DFT results

Task: estimate the r2SCAN+rVV10 result for monoclinic ordered Cd0.5Zn0.5Te (space group Cm).
Answer: elastic constant (C44) 16.4 GPa, elastic constant (C55) 21.1 GPa, elastic constant (C66) 15.2 GPa, elastic constant (C15) 7.7 GPa, elastic constant (C25) -3.0 GPa and elastic constant (C35) -1.2 GPa

Q: What does r2SCAN+rVV10 give for monoclinic NH4ZrF5·H2O (space group P2_1/c)?
A: The field gradient Vzz (N) is 0.71 ×10²¹ V/m², the field gradient's asymmetry (N) is 0.61, the quadrupole coupling size (N) is 0.349 MHz, the highest NQR line (N) is 0.315 MHz, the field gradient Vzz (Zr) is -8.49 ×10²¹ V/m² and the field gradient's asymmetry (Zr) is 0.41.

Task: estimate the r2SCAN result for Na2PtH2F8 (space group C2/m).
Answer: electrons per atom (filled shells, Pt 5d) 7.4, band centre from the valence band top (filled shells, Pt 5d) -3.08 eV, electrons per atom (filled shells, H 1s) 0.3, band centre from the valence band top (filled shells, H 1s) -7.23 eV, electrons per atom (filled shells, F 2p) 5.6 and band centre from the valence band top (filled shells, F 2p) -3.48 eV

Q: What does HSE06 give for orthorhombic NdOsH5 (space group Cmcm) (remark: 4f levels left out)?
A: The calculated least direct gap is 2.55 eV, the calculated band gap with spin-orbit coupling is 2.40 eV and the calculated least direct gap with spin-orbit coupling is 2.47 eV.

Q: What does r2SCAN give for ZnSnSi4O10 (space group P4/ncc)?
A: The nearest neighbours (Si–O) is 1.61 Å, the nearest neighbours (Zn–O) is 2.03 Å and the nearest neighbours (Sn–O) is 2.36 Å.

Task: estimate the r2SCAN result for MgZrAu2 (space group P4/mmm).
Answer: energy of formation -0.59 eV per atom

Q: What does r2SCAN give for hexagonal Li2TaNbO4 (space group P-6m2)?
A: The nearest neighbours (Li–O) is 2.11 Å, the nearest neighbours (Nb–O) is 2.13 Å and the nearest neighbours (Ta–O) is 2.14 Å.

Q: What does r2SCAN+U shifted to the HSE06 gap give for monoclinic Ce5Ta2O12 (space group C2/m)?
A: The refractive index at long wavelengths is 2.18, the electronic permittivity is 4.74, the birefringence at long wavelengths is 0.316, the birefringence at 589 nm is 1.357, the onset of direct absorption at 1 per μm is 1.71 eV and the calculated onset above band gap is 0.21 eV.

Q: What does r2SCAN+rVV10 give for trigonal WMoTeSeS2 (space group P3m1)?
A: The plasma frequency is 0.54 eV, the rms Fermi velocity is 1.89 ×10⁵ m/s, the resistivity times mean free path is 357 ×10⁻¹⁶ Ω m², the lowest plasma frequency is 0.00 eV, the highest plasma frequency is 0.66 eV and the resistivity times mean free path along best axis is 238 ×10⁻¹⁶ Ω m².

Task: estimate the r2SCAN shifted to the HSE06 gap result for hexagonal PrZn3P3 (space group P6_3/mmc).
Answer: refractive index at long wavelengths 3.43, electronic permittivity 11.8, refractive index at 589 nm 4.40, birefringence at long wavelengths 0.085, birefringence at 589 nm 0.422 and onset of direct absorption at 1 per μm 1.80 eV

Task: estimate the r2SCAN result for rhombohedral In6WO12 (space group R-3).
Answer: distance to the next valence band 0.01 eV

Q: What does r2SCAN give for tetragonal Ca2RhAu (space group P4/mmm)?
A: The absorption of a small sphere in water (400 to 700 nm) is 33 μm²/μm³ and the absorption of a small sphere in water (700 to 1350 nm) is 4.1 μm²/μm³.

Q: What does HSE06 give for KTi3Si2O(PO4)6 (space group P-31c)?
A: The sizes of the largest moments within atomic spheres (Ti) is 0.38 μB.

Task: estimate the r2SCAN+rVV10 result for monoclinic BaInSb (space group Cm).
Answer: calculated band gap 0.40 eV

Q: What does r2SCAN+U give for rhombohedral Co2FeSnO6 (space group R3)?
A: The hole mass (in the ab plane) is 2.9 m_e and the hole mass (along c) is 3.5 m_e.

Task: estimate the r2SCAN result for orthorhombic HfZrRhCu (space group Amm2).
Answer: states at the Fermi level per eV per atom of its element (Hf 5d) 0.86, states at the Fermi level per eV per atom of its element (Zr 4d) 1.28, states at the Fermi level per eV per atom of its element (Rh 4d) 0.36 and states at the Fermi level per eV per atom of its element (Cu 3d) 0.15

Task: estimate the r2SCAN shifted to the HSE06 gap result for tetragonal NaTlCdF6 (space group P4_2nm).
Answer: refractive index at 589 nm (across c) 1.53 and refractive index at 589 nm (along c) 1.56

Task: estimate the r2SCAN result for tetragonal LaNiAgSn2 (space group P4/nmm).
Answer: reflectance (450 nm) 42 %, reflectance (550 nm) 48 %, reflectance (633 nm) 47 % and reflectance (650 nm) 48 %

Q: What does r2SCAN give for tetragonal La2NiAu3Ga4 (space group P-4m2)?
A: The electrons per atom (filled shells, Au 5d) is 9.5, the band centre from the Fermi level (filled shells, Au 5d) is -5.35 eV, the electrons per atom (filled shells, Ga 4s) is 1.2, the band centre from the Fermi level (filled shells, Ga 4s) is -6.57 eV, the electrons per atom (filled shells, Ga 4p) is 2.3 and the band centre from the Fermi level (filled shells, Ga 4p) is -2.96 eV.

Q: What does r2SCAN+rVV10 give for monoclinic MnAs2Te4 (space group C2/m)?
A: The gap slope with pressure is -28.3 meV/GPa, the calculated gap slope with log volume is 0.77 eV, the calculated least direct gap slope with log volume is -1.29 eV, the log moment slope with log volume is 0.03 and the hydrostatic bulk modulus is 27.2 GPa.

Q: What does r2SCAN+rVV10 give for monoclinic Cs2NiVS4 (space group C2/c)?
A: The field gradient Vzz (Cs) is 5.80 ×10²¹ V/m², the field gradient's asymmetry (Cs) is 0.30, the quadrupole coupling size (Cs) is 0.481 MHz, the highest NQR line (Cs) is 0.102 MHz, the field gradient Vzz (Ni) is -15.8 ×10²¹ V/m² and the field gradient's asymmetry (Ni) is 0.25.

Task: estimate the r2SCAN result for hexagonal ordered Hf0.5Zr0.5B2 (space group P6/mmm).
Answer: shear modulus 247 GPa, Young's modulus 557 GPa, Poisson ratio 0.13, density 8.59 g/cm³, hydrostatic bulk modulus 249 GPa and universal anisotropy index 0.14
Experimentally, Hf0.5Zr0.5B2 (alloy, P6/mmm) has a Young's modulus of 528.2 GPa (98% dense, micro-indentation).

Q: What does r2SCAN+rVV10 give for rhombohedral LaAsO3 (space group R-3m)?
A: The hole mass (in the ab plane) is 5.9 m_e and the hole mass (along c) is 4.6 m_e.

Q: What does r2SCAN give for tetragonal HfTiMn2Ir2Al2 (space group P-4m2)?
A: The energy of formation is -0.73 eV per atom.

Q: What does r2SCAN give for Ni6Zn5Ga (space group P2/m)?
A: The states at the Fermi level per eV per atom of its element (Ni 3d) is 0.33, the states at the Fermi level per eV per atom of its element (Zn 3d) is 0.010, the states at the Fermi level per eV per atom of its element (Ga 4s) is 0.043 and the states at the Fermi level per eV per atom of its element (Ga 4p) is 0.32.

Task: estimate the r2SCAN+rVV10 shifted to the HSE06 gap result for monoclinic RbSnH (space group P2_1/m).
Answer: refractive index at long wavelengths 2.77, electronic permittivity 7.69, refractive index at 589 nm 3.25, birefringence at long wavelengths 1.091, birefringence at 589 nm 1.917 and onset of direct absorption at 1 per μm 1.02 eV

Q: What does r2SCAN give for orthorhombic GdRuO3 (space group Pnma)?
A: The mean electron mass is 3.00 electron masses.

Q: What does r2SCAN give for trigonal BaSiTeO6 (space group P312)?
A: The mean Bader charge (Ba) is 1.71 e, the mean Bader charge (Si) is 3.31 e, the mean Bader charge (Te) is 3.42 e and the mean Bader charge (O) is -1.41 e.

Task: estimate the r2SCAN result for monoclinic SrMg3Pd (space group P2_1/m).
Answer: resistivity times mean free path along worst axis 22.4 ×10⁻¹⁶ Ω m²

Q: What does r2SCAN give for tetragonal Ti3RuCu2 (space group P4/mmm)?
A: The wavelength (dip in reflectance) is 440 nm and the reflectance (dip in reflectance) is 45 %.

Q: What does r2SCAN+rVV10 give for rhombohedral Y8Si3Te3S (space group R-3m)?
A: The states at the Fermi level per eV per atom of its element (Y 4d) is 0.60, the states at the Fermi level per eV per atom of its element (Si 3p) is 0.10, the states at the Fermi level per eV per atom of its element (Te 5s) is 0.002, the states at the Fermi level per eV per atom of its element (Te 5p) is 0.061 and the states at the Fermi level per eV per atom of its element (S 3p) is 0.017.

Q: What does GW (G0W0@r2SCAN) give for cubic Mg2RuH6 (space group Fm-3m)?
A: The calculated least direct gap is 4.75 eV, the quasiparticle weight at valence top is 0.76, the quasiparticle weight at conduction bottom is 0.80, the calculated band gap with spin-orbit coupling is 4.69 eV and the calculated least direct gap with spin-orbit coupling is 4.69 eV.